Computed values

formula & space group & system & observed & method & remark & result \\
\hline
TiInF6 & R-3m & - & - & DFT (r2SCAN) & - & minimum optical phonon frequency ω$_{min}$ at the Γ point (imaginary modes negative) -121.1 cm-1 \\
GaAlNBi & #31 & - & - & DFT (LDA) & doubtful: it includes the strain energy of another functional's geometry & ΔH$_f$ -0.2 eV/atom \\
Sc$_2$HfZrRh$_{12}$ & #139 & - & - & v2-sregTM & - & calculated bandgap energy 0.0 eV \\
C$_5$H$_9$NO$_6$S & #2 & uniaxial ε_[001] = +3%, ε$_⊥$ = 0 & - & DFT (LDA) & doubtful & harmonic average of the effective mass of holes over crystal directions 6.734 m₀ \\
Mg$_4$Pt$_2$GaGe & #187 & - & - & mBEEF & - & reflectance R at λ = 589 nm 56.04 %; index of refraction at 589 nm 2.966; extinction coefficient at 589 nm 3.355; index of refraction at 193 nm 1.363; extinction coefficient at 193 nm 1.792 \\
CoNiV$_4$Se$_8$ & #2 & - & - & DFT (r2SCAN) & - & DOS near E$_F$ (about ±0.4 eV) 0.701 states/eV per atom \\
Zn2SiO4 & I-42d & -2% uniaxial strain along [001] & - & PET-MAD-S 1.6 (machine-learned potential) & - & energy relative to the unstrained structure 1.193 meV per atom; uniaxial stress (tension positive) -1.658 GPa \\
LaSb & P4/mmm & - & LaSb (Fm-3m): volume 33.93 Å³/atom (diffraction) & BLYP & - & volume 33 Å³/atom \\